formula & symmetry & case & theory & volume per atom [Å³/atom] & measured \\
\hline
Ti$_3$HfCN$_3$ & R3m, #160 & +3% biaxial strain in the (0001) plane & PBEsol & 10 & - \\
Ga$_2$InN$_3$ & P-3m1, #164 & - & GFN1-xTB (tight binding) & 12 & - \\
LuRhCo & Imma, #74 & +3% biaxial strain in the (001) plane & PBEsol & 16 & - \\
Sc$_2$GeSiO$_7$ & Cm, #8 & - & rigid-ion Morse (force field) & 12 & - \\
CSi$_3$ & P-3m1, #164 & - & PBE & 15 & - \\
TaNbC$_2$ & Cm, #8 & -1% uniaxial strain along [001] & PBEsol & 11 & - \\
BaMoS$_4$ & I4$_1$/a, #88 & - & PBEsol & 27 & - \\
PbSrZr2O6 & Cmmm & - & r2SCAN & 14 & - \\
Li2NiZrO4 & C2/m & -2.4% uniaxial strain along [010] & rigid-ion Morse (force field) & 10 & - \\
BaSrTi$_2$O$_6$ & Fm-3m, #225 & - & LDA & 12 & - \\
L12 Ni3Ge & Pm-3m & - & LDA & 11 & - \\
wurtzite HgS & P63mc & - & LDA & 25 & HgS (F-43m): volume = 25.05 Å³/atom (diffraction) \\
MgSn$_2$O$_4$ & R3m, #160 & - & LDA & 13 & - \\
cotunnite-type ZrO2 & Pnma & - & MACE-MPA-0 (machine-learned potential) & 11 & ZrO2 (P21/c): volume = 11.88 Å³/atom (diffraction) \\
GePb$_3$C$_3$Sn & Pm, #6 & -2% biaxial strain in the (100) plane & MACE-MPA-0 (machine-learned potential) & 21 & - \\
Co2Ni2SbAs3 & Pmm2 & at 20 GPa & PBEsol & 13 & - \\